Calculated properties

With r2SCAN meta-GGA, we obtain for D019 Ti₃Al ((11-20)-plane biaxial strain: -1%) an a of 5.715 Å, a lattice constant c of 4.585 Å, a density ρ of 4.329 g/cm^3, a mean NN distance of 2.801 Å, a minimum first-shell distance around Ti of 2.800 Å and a maximum distance from Ti to its first-shell neighbors of 2.986 Å. Experiment gives unstrained Ti3Al (D0_19, P63/mmc) a = 5.798, c = 4.641 Å (powder, 25.5 at.% Al, X-ray diffraction). Experiment gives unstrained Ti3Al (P63/mmc) a density of 4.2 g/cm³. Calculations on C₉H₆AuClN₃PS₃ in P-1, #2 with rVV10 yield a computed electronic band gap of 2.9 eV. With HSE06 hybrid DFT, we obtain for Mg₂LaTaO₆ in R-3, #148 (uniaxial strain ε = +3% along [11-20]) a computed minimum direct energy gap of 5.717 eV, an E_strain of 7.846 meV per atom and a uniaxial stress (tension positive) of 6.778 GPa. With PET-OMat-S (machine-learned potential), we obtain for CaMoN₂ in Pmmn, #59 a Voigt–Reuss–Hill shear modulus of 88.08 GPa, a VRH-averaged elastic modulus E of 221.2 GPa, a polycrystalline Poisson's ratio ν (Hill average) of 0.256, an aggregate compressional wave velocity VP of 7.113 km s⁻¹, an isotropic aggregate VS of 4.075 km s⁻¹ and a ΘD (elastic) of 575.6 K. With HSE03, we obtain for Bi₄S₃Te₃ in Cm, #8 a computed electronic band gap of 0.6 eV. Experiment gives Bi2Te1.5S1.5 (alloy, R-3m) a band gap of 0.2 eV (ARPES at 10-80 K). Calculations on SrLaAsSe in C2, #5 with HSE06 hybrid DFT yield an average volume per atom of 30 A^3/atom. Calculations on MgSi₂O₅ in Cmcm, #63 with r2SCAN meta-GGA yield an electron band mass of 0.46 m₀. Calculations on Fe3Ni5 in P4/mmm with DFT (PBEsol) yield an average volume per atom of 11 A^3/atom. With PBEsol+SOC, we obtain for MnCu₅As in P4/mmm, #123 a magnetization M of 0.6 μB/atom. Calculations on Tl₄Se₅Te in I4/m, #87 (at 1 GPa) with DFT (PBEsol) yield a mean density of states in a window of roughly ±0.2 eV centred on EF of 0.530 states/eV per atom. Calculations on Cu₂NiO₂ in C2/c, #15 (all spins aligned parallel) with r2SCANh yield a magnetization M of 0.4 μB/atom. With SevenNet-0 (machine-learned potential), we obtain for Ta₂Au₉Ni in P4/mmm, #123 a Voigt–Reuss–Hill shear modulus of 8.86 GPa, a VRH-averaged elastic modulus E of 26.09 GPa, a stiffness matrix element C11 of 170.7 GPa, a stiffness matrix element C12 of 156.2 GPa, a stiffness matrix element C13 of 147.7 GPa and a stiffness matrix element C33 of 167.3 GPa. Calculations on Ca4La4Sb3As in Amm2 (on the lattice of Ba4La4Sb3As) with DFT (PBEsol) yield a mean density of states in a window of roughly ±0.4 eV centred on EF of 0.838 states/eV per atom. Calculations on La2Ag3Al in Fmmm with vdW-DF-cx yield a mean density of states in a window of roughly ±0.4 eV centred on EF of 0.824 states/eV per atom. With optB88-vdW, we obtain for Na4CdAs2 in R-3m (+2.4% biaxial strain in the (0001) plane) a harmonic mean of the directional hole effective masses of 0.629 m₀, an E_strain of 5.212 meV per atom and an average in-plane normal stress (+ tensile, − compressive) of 1.144 GPa. Calculations on 2H-ZnSe (uniaxial strain ε = -0.75% along [1-100]) with Stillinger-Weber (force field) yield an E_strain of 0.297 meV per atom and a uniaxial stress (tension positive) of -0.471 GPa.